Computed values

tetragonal CuCsO (I4/mmm) was studied in r2SCAN meta-GGA, where its E_form equals -1.1 eV atom⁻¹. trigonal Pt₂SSe₃ (P3m1) (under uniaxial strain of +1.2% in the [112̄0] direction) was studied in PBE+D3(BJ), where its mean ε_trans equals -0.464 %. As measured, unstrained ZnIn2Te4 (defect chalcopyrite, I-4) has a = 6.122, c = 12.24 Å (298 K) and a density of 5.83 g/cm³. Within DFT (PBE), ZnIn2Te4 (I-4) (-1.6% biaxial strain in the (001) plane) is found to have an a-axis lattice constant of 6.149 Å, a lattice constant c of 12.80 Å, a ρ_calc of 5.525 g/cm3, an average nearest-neighbor distance ⟨dNN⟩ of 2.733 Å, a shortest bond length from Te to its first coordination sphere of 2.688 Å and a distance from tellurium to the furthest atom in its first coordination sphere of 2.850 Å. trigonal NiCo₂Pt (P3m1) (under uniaxial strain of -0.8% in the [11̄00] direction) was studied in PW91, where its net magnetic moment μ equals 1.1 μB/atom. Within r2SCAN meta-GGA, rhombohedral PtIr (R3̄m) (biaxial ε∥ = +1.5%, (101̄0) plane) is found to have an atomic volume of 15 Å3/atom. Within SevenNet-0 (machine-learned potential), trigonal AlIn₂P₃ (P3m1) is found to have an atomic volume of 24 Å3/atom. Within HSE06@PBE, Zn4SSeTe2 (Pm) is found to have a calculated band-gap energy of 1.2 eV. Experiment gives LaB6 (Pm-3m) a volume of 10.26 Å³/atom (diffraction). Within DFT (PBEsol), LaB6 (Pm-3m) is found to have an atomic volume of 10 Å3/atom. Within r2SCAN+D3(BJ), monoclinic NbS₂Cl₂ (C2/m) (remark: doubtful) is found to have a mh* (harmonic average over directions) of 2.187 mₑ. When Co0.5Ni0.5 (alloy, fcc, Fm-3m) at ambient pressure is measured, the saturation moment per atom is 1.173 μB (298 K). Within vdW-DF-cx, L10 CoNi (P4/mmm) (at 15 GPa) is found to have a net magnetic moment μ of 1.1 μB/atom. orthorhombic Ti₂CaSrO₆ (Cmcm) (biaxial ε∥ = +2%, (001) plane) was studied in PBE0, where its calculated minimum vertical band gap equals 4.171 eV. In the lab, unstrained AlNaH4 (I41/a) shows a highest zone-centre phonon of 1762 cm⁻¹ (Raman). tetragonal AlNaH₄ (biaxial ε∥ = -4.5%, (001) plane) was studied in DFT (PBE) (remark: without LO-TO splitting), where its highest Γ-point phonon frequency equals 1789 cm⁻¹. Within MS2, cubic InMgMn₆C₂ (Fm3̄m) (magnetic ordering: ferromagnetic) is found to have a net magnetic moment μ of 1.9 μB/atom. hexagonal InC (P6₃/mmc) was studied in DFT (PBEsol), where its E_form equals 1.4 eV atom⁻¹. orthorhombic Ti₂ZrHfO₈ (C222) (under uniaxial strain of -1.6% in the [001] direction) was studied in DFT (PBE), where its calculated minimum vertical band gap equals 2.233 eV. orthorhombic NiCo₃Si₈ (Cmmm) (under uniaxial strain of +3% in the [100] direction) was studied in revPBE, where its density of states within about 0.4 eV of the Fermi energy equals 0.278 states/eV per atom.